Calculated properties

| compound | symmetry | system | method | remark | result | observed |
|---|---|---|---|---|---|---|
| Ti3Sn2S5Se5 | P3m1 | at 2 GPa | r2SCAN+D3(BJ) | - | atomic volume 21.1 Å3/atom | - |
| CuNiP | F-43m | - | r2SCAN meta-GGA | - | bulk modulus B 162 GPa | - |
| Na2AuCoO4 | Cm | ε_biax = +0.75% in the (100) plane | r2SCAN meta-GGA | - | atomic volume 14.0 Å3/atom | - |
| In4AlSb4As | Imm2 | - | r2SCAN meta-GGA | - | ΔE_f -0.27 eV per atom | - |
| Li2MgHfSe4 | P2/m | - | DFT (PBEsol) | - | minimum optical phonon frequency ω_min at the Γ point (imaginary modes negative) 50.15 cm-1 | - |
| Hf5Al2 | C2/m | under 6 GPa | HSE06 hybrid DFT | - | atomic volume 19.6 Å3/atom | - |
| LaZrZn2Sb2 | P-3m1 | - | SevenNet-0 (machine-learned potential) | - | ΔE_f -0.49 eV per atom | - |
| Pb2AlTaO6 | Fm-3m | - | SevenNet-l3i5 (machine-learned potential) | without LO-TO splitting | highest-frequency Γ mode without LO–TO splitting 803 cm-1 | - |
| CaRh2Zn2B | P4/mmm | - | DFT (PBEsol) | without LO-TO splitting | highest-frequency Γ mode without LO–TO splitting 589 cm-1 | - |
| TiPdCu2 | Pmmn | - | SCAN | doubtful: it includes the strain energy of another functional's geometry | ΔE_f -0.36 eV per atom | - |
| InGa2AlP4 | I-4 | - | PET-OMAD-S (machine-learned potential) | - | atomic volume 21.4 Å3/atom | - |
| PdIn2 | I4/mcm | - | HSE06 hybrid DFT | - | bulk modulus B 83 GPa | - |
| AuIn2 | R-3m | - | DFT-LDA | - | electronic DOS in a window of about ±0.2 eV centered on the Fermi energy 0.399 states/eV per atom; mean carrier speed at the Fermi energy 12.01 10⁵ m/s | - |
| ordered Mg0.5Hg0.5S | Pmmn | at the lattice parameters of MgCdS2 | HSE06 hybrid DFT | - | calculated band gap 0.51 eV | - |
| Sc3Te | Cmcm | - | DFT (PBEsol) | - | bulk modulus B 71 GPa | - |
| KHI2 | C2/c | - | rVV10 | - | ΔE_f -0.94 eV per atom | - |
| W3Al | Pm-3n | - | DFT-LDA | - | ΔE_f -0.09 eV per atom | - |
| In3NPAs | P3m1 | under 1 GPa | HSE06 hybrid DFT | - | electronic DOS in a window of about ±0.2 eV centered on the Fermi energy 0.076 states/eV per atom | - |
| AlH3 | R-3c | - | r2SCAN meta-GGA | - | unit-cell parameter a 4.418 Å; c 11.74 Å; D_calc 1.506 g cm⁻³; mean nearest-neighbour distance 1.705 Å; average distance from H to its 2 nearest neighbors 1.705 Å | a = 4.449, c = 11.804 Å (powder), density 1.48 g/cm³ |
| Ti3Cu2 | I4/mmm | at 4 GPa | optB88-vdW | - | atomic volume 14.5 Å3/atom | - |
| ScRbO2 | R-3m | - | r2SCAN meta-GGA | - | ΔE_f -2.68 eV per atom | - |
| Ga3AlN2As2 | Cm | - | r2SCAN meta-GGA | - | atomic volume 16.4 Å3/atom | - |
| WMo2Se2Te4 | P-6m2 | -4.5% biaxial strain in the (0001) plane | rVV10 | - | atomic volume 23.7 Å3/atom | - |
| NbVC | I-42d | - | DFT (PBEsol) | - | atomic volume 12.5 Å3/atom | - |